DFT results

1. ordered Si$_{0.5}$Ge$_{0.5}$ (P3m1, No. 156): PET-OMat-S (machine-learned potential) Hill shear modulus 52.76 GPa, modulus of elasticity (Hill average) 127.3 GPa, c$_{11}$ 147.0 GPa, c$_{12}$ 42.23 GPa, c$_{13}$ 26.73 GPa, c$_{33}$ 165.5 GPa
2. ZrSe2 (P-3m1): PBE+D3(BJ) Hill shear modulus 26.88 GPa, modulus of elasticity (Hill average) 64.30 GPa, c$_{11}$ 112.6 GPa, c$_{12}$ 22.67 GPa, c$_{13}$ 7.98 GPa, c$_{33}$ 47.20 GPa
3. ordered AlP$_{0.8}$As$_{0.2}$ (I-4, No. 82): GFN1-xTB (tight binding) Hill shear modulus 36.47 GPa, modulus of elasticity (Hill average) 93.16 GPa, c$_{11}$ 110.0 GPa, c$_{12}$ 45.30 GPa, c$_{13}$ 53.71 GPa, c$_{33}$ 102.0 GPa
4. W$_2$MoO$_9$ (Cmmm, No. 65): PET-MAD-S 1.6 (machine-learned potential) Hill shear modulus 110.7 GPa, modulus of elasticity (Hill average) 271.9 GPa
5. ordered Cd$_{0.2}$Zn$_{0.8}$S (R3m, No. 160): Stillinger-Weber (force field) Hill shear modulus 29.28 GPa, modulus of elasticity (Hill average) 78.24 GPa, Poisson's ratio ν$_H$ in the Hill approximation 0.336, v$_L$ (polycrystal) 5.262 km s⁻¹, speed of sound (shear waves, polycrystal) 2.616 km s⁻¹, Θ$_D$ (elastic) 318.1 K
6. TaNb$_2$C$_3$ (P-6m2, No. 187): PET-OMAD-S (machine-learned potential) Hill shear modulus 116.9 GPa, modulus of elasticity (Hill average) 305.6 GPa, c$_{11}$ 429.0 GPa, c$_{12}$ 148.5 GPa, c$_{13}$ 159.9 GPa, c$_{33}$ 609.3 GPa
7. ordered Sn$_{0.25}$Ge$_{0.125}$Si$_{0.625}$ (Cm, No. 8): PBE (remark: doubtful) Hill shear modulus 39.73 GPa, modulus of elasticity (Hill average) 98.70 GPa, Poisson's ratio ν$_H$ in the Hill approximation 0.242, empirically predicted hardness H$_V$ 6.000 GPa, v$_L$ (polycrystal) 5.524 km s⁻¹, speed of sound (shear waves, polycrystal) 3.222 km s⁻¹
8. HfNb4N5 (I4/mmm): MACE-MPA-0 (machine-learned potential) Hill shear modulus 102.3 GPa, modulus of elasticity (Hill average) 276.8 GPa, c$_{11}$ 472.2 GPa, c$_{12}$ 308.8 GPa, c$_{13}$ 197.5 GPa, c$_{33}$ 473.8 GPa
9. fluorite-type PtGa$_2$ (Fm-3m, No. 225): PET-OMAD-S (machine-learned potential) Hill shear modulus 27.67 GPa, modulus of elasticity (Hill average) 77.27 GPa, c$_{11}$ 147.6 GPa, c$_{12}$ 112.1 GPa, c$_{44}$ 37.31 GPa
10. GaPNSb (P3m1, No. 156): SevenNet-0 (machine-learned potential) (remark: doubtful: it relaxed to a cell whose proportions differ from the given one's by over 8%) Hill shear modulus 11.05 GPa, modulus of elasticity (Hill average) 30.48 GPa, c$_{11}$ 87.74 GPa, c$_{12}$ 72.47 GPa, c$_{13}$ 8.09 GPa, c$_{33}$ 60.45 GPa
11. Cu$_2$AuAg (Pmm2, No. 25): SevenNet-0 (machine-learned potential) Hill shear modulus 25.51 GPa, modulus of elasticity (Hill average) 71.33 GPa, Poisson's ratio ν$_H$ in the Hill approximation 0.398, v$_L$ (polycrystal) 3.582 km s⁻¹, speed of sound (shear waves, polycrystal) 1.473 km s⁻¹, Θ$_D$ (elastic) 200.1 K
12. LaGa2N3 (P-3m1): PET-OMAD-S (machine-learned potential) Hill shear modulus 89.73 GPa, modulus of elasticity (Hill average) 229.7 GPa, c$_{11}$ 358.5 GPa, c$_{12}$ 192.3 GPa, c$_{13}$ -9.32 GPa, c$_{33}$ 503.3 GPa
13. Ta$_2$V$_3$MoC$_6$ (P3m1, No. 156): PET-OMAD-S (machine-learned potential) Hill shear modulus 167.9 GPa, modulus of elasticity (Hill average) 424.7 GPa, c$_{11}$ 517.6 GPa, c$_{12}$ 177.8 GPa, c$_{13}$ 212.2 GPa, c$_{33}$ 471.3 GPa
14. Co$_3$Pd (C2/m, No. 12): MEAM (force field) Hill shear modulus 130.9 GPa, modulus of elasticity (Hill average) 337.7 GPa, Poisson's ratio ν$_H$ in the Hill approximation 0.290, v$_L$ (polycrystal) 6.782 km s⁻¹, speed of sound (shear waves, polycrystal) 3.689 km s⁻¹, Θ$_D$ (elastic) 531.9 K
15. TmSc (P-6m2): MACE-MPA-0 (machine-learned potential) Hill shear modulus 27.88 GPa, modulus of elasticity (Hill average) 69.05 GPa, c$_{11}$ 80.29 GPa, c$_{12}$ 27.55 GPa, c$_{13}$ 25.52 GPa, c$_{33}$ 78.45 GPa
16. Hf$_6$CN$_5$ (P-3m1, No. 164): PET-MAD-S 1.6 (machine-learned potential) Hill shear modulus 140.5 GPa, modulus of elasticity (Hill average) 349.0 GPa, c$_{11}$ 403.9 GPa, c$_{12}$ 119.0 GPa, c$_{13}$ 155.9 GPa, c$_{33}$ 361.5 GPa
17. ordered Ga$_{0.5}$In$_{0.5}$As$_{0.5}$Sb$_{0.5}$ (R3m, No. 160): PBE Hill shear modulus 26.41 GPa, modulus of elasticity (Hill average) 66.65 GPa, c$_{11}$ 86.30 GPa, c$_{12}$ 29.91 GPa, c$_{13}$ 23.20 GPa, c$_{33}$ 94.30 GPa
18. Pd$_4$Au$_3$Ag (C2/m, No. 12): MACE-MPA-0 (machine-learned potential) Hill shear modulus 42.33 GPa, modulus of elasticity (Hill average) 115.3 GPa, Poisson's ratio ν$_H$ in the Hill approximation 0.362, v$_L$ (polycrystal) 3.730 km s⁻¹, speed of sound (shear waves, polycrystal) 1.736 km s⁻¹, Θ$_D$ (elastic) 228.1 K
19. ordered Na$_{0.8}$Li$_{0.2}$F (I4/mmm, No. 139): PET-MAD-S 1.6 (machine-learned potential) Hill shear modulus 36.09 GPa, modulus of elasticity (Hill average) 89.00 GPa, c$_{11}$ 99.72 GPa, c$_{12}$ 42.39 GPa, c$_{13}$ 23.41 GPa, c$_{33}$ 122.3 GPa
20. TaNb2P3 (Amm2): SevenNet-l3i5 (machine-learned potential) Hill shear modulus 125.0 GPa, modulus of elasticity (Hill average) 307.9 GPa
21. Ca2TiSiO6 (P4/mmm): PBEsol Hill shear modulus 132.0 GPa, modulus of elasticity (Hill average) 325.3 GPa, c$_{11}$ 365.2 GPa, c$_{12}$ 117.5 GPa, c$_{13}$ 117.8 GPa [observed: Ca2TiSiO6 (Fm-3m): shear modulus 109 GPa (ultrasonic interferometry)]
22. Ga$_3$P$_2$As (P3m1, No. 156): GFN1-xTB (tight binding) Hill shear modulus 35.78 GPa, modulus of elasticity (Hill average) 90.66 GPa, c$_{11}$ 118.3 GPa, c$_{12}$ 42.08 GPa, c$_{13}$ 34.51 GPa, c$_{33}$ 125.0 GPa
23. Fe$_2$CoPdNi$_4$ (Pmmm, No. 47): PET-OMat-S (machine-learned potential) Hill shear modulus 86.53 GPa, modulus of elasticity (Hill average) 222.3 GPa
24. Y2InN3 (P-3m1), on the lattice of Sc2InN3: PET-OMat-S (machine-learned potential) Hill shear modulus 134.6 GPa, modulus of elasticity (Hill average) 351.2 GPa, c$_{11}$ 482.4 GPa, c$_{12}$ 205.2 GPa, c$_{13}$ 222.4 GPa, c$_{33}$ 427.7 GPa